{"formula": "Tl2SnGeCl6", "sg": "P4/mmm, tetragonal", "xc": "PET-MAD-S 1.6 (machine-learned potential)", "volume per atom [Å³ per atom]": 30.6}
{"formula": "CeOTe", "sg": "P3m1, trigonal", "case": "+0.8% biaxial strain parallel to (11-20)", "xc": "PET-OMat-S (machine-learned potential)", "volume per atom [Å³ per atom]": 25.7}
{"formula": "CoTi", "sg": "Pm-3m", "xc": "SCAN", "remark": "not the ground state", "volume per atom [Å³ per atom]": 13.2}
{"formula": "ZrTi3Si2Ge2", "sg": "Pm", "case": "+0.8% biaxial strain in the (010) plane", "xc": "DFT (r2SCAN)", "volume per atom [Å³ per atom]": 16.3}
{"formula": "YHg", "sg": "Pm-3m", "case": "+2% biaxial strain in the (001) plane", "xc": "DFT-PBEsol", "volume per atom [Å³ per atom]": 25.0, "experiment": "unstrained YHg (Pm-3m): volume = 24.96 Å³/atom (diffraction)"}
{"formula": "NbW3S2Se6", "sg": "Cm, monoclinic", "case": "+1.6% biaxial strain parallel to (001)", "xc": "PBE+D3(BJ)", "volume per atom [Å³ per atom]": 20.0}
{"formula": "calcium cadmium arsenide (CaCd2As2)", "sg": "P-3m1, trigonal", "xc": "PET-OMAD-S (machine-learned potential)", "volume per atom [Å³ per atom]": 23.5, "experiment": "volume = 23.99 Å³/atom (diffraction)"}
{"formula": "HfPb intermetallic", "sg": "Pm-3m, cubic", "xc": "DFT-PBE", "volume per atom [Å³ per atom]": 23.7}
{"formula": "europium palladium carbide (EuPd4C4)", "sg": "P42/nmc, tetragonal", "xc": "PBE+U", "volume per atom [Å³ per atom]": 12.9}
{"formula": "zirconium tungsten molybdenum selenide (ZrW2MoSe8)", "sg": "P-6m2, hexagonal", "xc": "PBE+D3(BJ)", "volume per atom [Å³ per atom]": 20.8}
{"formula": "InGa4AsSb4", "sg": "R3m, rhombohedral", "xc": "PET-OMat-S (machine-learned potential)", "volume per atom [Å³ per atom]": 30.1}
{"formula": "BiSbO2Te2", "sg": "Cmmm, orthorhombic", "xc": "DFT-PBE", "volume per atom [Å³ per atom]": 24.5}